First-principles data

Calculations on Ga$_{4}$Se$_{3}$Te$_{3}$ (C2/m) with HSE03 yield a calculated band gap of 0.00 eV.
With DFT (PBE), we obtain for the terbium manganese tin germanide TbMn6Sn4Ge2 (P6/mmm) a lattice constant a of 5.347 angstrom and a lattice parameter c of 8.722 angstrom.
With DFT (PBE), we obtain for cubic BAs (F-43m) an average ε$_{∞}$ of 9.863, a long-wavelength refractive index n$_{∞}$ averaged over polarisation directions of 3.140 and a birefringence (n$_{e}$ − n$_{o}$) of 0.000. Experimentally, it has a refractive index of 3.04 (zincblende, at 908 nm).
Calculations on gallium(III) nitride (+3% biaxial strain in the (11-20) plane) with GW (G0W0@PBE) yield a calculated lowest direct band-gap energy E$_{dir}$ of 2.486 eV. Experiment gives unstrained GaN (wurtzite, P63mc) a band gap of 3.51 eV (2 K).
Calculations on silicon dioxide (P3$_{1}$21) (+1.2% biaxial strain in the (0001) plane) with DFT-LDA yield a static dielectric constant κ of 4.7. When unstrained SiO2 (hexagonal, P3121) is measured, the static permittivity is 4.5 (at 1 MHz).
With PET-OMat-S (machine-learned potential), we obtain for TiSc$_{5}$N$_{6}$ (P-3m1) a volume per atom of 11.2 A^3/atom.
Calculations on AlGaInN$_{3}$ (Cc) (+1.6% uniaxial strain along [010]) with PBE0 yield a calculated lowest direct band-gap energy E$_{dir}$ of 3.345 eV.
With rev-vdW-DF2, we obtain for manganese iodide (P-3m1) (at 6 GPa) (remark: not the ground state) a largest atomic spin magnetic moment of 4.271 Bohr magnetons. As measured, MnI2 (trigonal, P-3m1) at ambient pressure has an ordered moment of 4.6 μB (for Mn, 1.3 K).
With PBE+U, we obtain for MnCaSrF$_{6}$ (Aea2) a largest atomic spin magnetic moment of 4.680 Bohr magnetons.
With DFT (PBEsol), we obtain for Ga$_{7}$BAs$_{8}$ (Pm) a volume per atom of 21.3 A^3/atom.
With DFT (PBE), we obtain for Ag$_{2}$Na$_{3}$Cl$_{5}$ (C2/m) (-0.75% uniaxial strain along [001]) a first-shell Ag bond distance (max.) of 2.816 angstrom and an average strain perpendicular to the loading direction of 0.265 %.
Calculations on CdMg$_{3}$N$_{2}$I$_{2}$ (Cmm2) with PBE+D3 (remark: doubtful) yield a harmonic average of the effective mass of holes over crystal directions of 2.143 m₀.
Calculations on nickel(II) oxide (R-3m) with DFT (PBEsol) yield a bulk modulus B of 224 GPa. Measurements on NiO (R-3m) find a bulk modulus of 173.3 GPa (trigonal, single crystal, 296 K, adiabatic, Hill average, ultrasonic pulse).
Calculations on double perovskite FeCrBi$_{2}$O$_{6}$ with vdW-DF-cx (remark: not the ground state) yield a largest atomic spin magnetic moment of 3.820 Bohr magnetons.
Calculations on ScYLa$_{2}$O$_{6}$ (Amm2) with DFT (PBEsol) (remark: doubtful) yield a harmonic average of the effective mass of holes over crystal directions of 1.224 m₀.
With PET-OMat-S (machine-learned potential), we obtain for GaNaK$_{2}$As$_{2}$ (Ibam) (-1% biaxial strain in the (001) plane) a volume per atom of 28.0 A^3/atom. As measured, unstrained GaNaK2As2 (Ibam) has a volume of 27.31 Å³/atom (diffraction).
With r2SCAN meta-GGA, we obtain for Tc$_{2}$ThSi$_{2}$ (I4/mmm) a near-Fermi-level density of states (DOS, window half-width ≈ 0.2 eV) of 0.850 states/eV per atom.
Calculations on GeSi$_{5}$C$_{6}$ (P3m1) with DFT (PBE) yield a calculated lowest direct band-gap energy E$_{dir}$ of 3.087 eV.
With GLLB-SC, we obtain for a nanosheet of Zr$_{2}$S$_{3}$Se (+0.8% biaxial strain in its plane) (remark: doubtful) a harmonic average of the effective mass of holes over crystal directions of 1.350 m₀.
With DFT (PBEsol), we obtain for PdBaO$_{2}$ (P4/mmm) a volume per atom of 15.7 A^3/atom.
With DFT (PBEsol), we obtain for GaCu$_{3}$Ni$_{3}$Ta (Pmmm) (at 8 GPa) a volume per atom of 11.6 A^3/atom.
Calculations on TaTiSi$_{4}$ (F222) (-1% biaxial strain in the (010) plane) with r2SCAN meta-GGA yield a near-Fermi-level density of states (DOS, window half-width ≈ 0.2 eV) of 0.242 states/eV per atom, a strain energy of 4.793 meV per atom and an average of the two in-plane principal stresses (tension taken as positive) of -5.343 GPa.
With PET-OMat-S (machine-learned potential), we obtain for Sr$_{4}$SSe$_{3}$ (R-3m) (+0.5% uniaxial strain along [11-20]) a volume per atom of 30.5 A^3/atom.
Calculations on SnZrSr$_{2}$O$_{6}$ (Amm2) with SevenNet-l3i5+D3(BJ) (machine-learned potential) yield a volume per atom of 14.1 A^3/atom.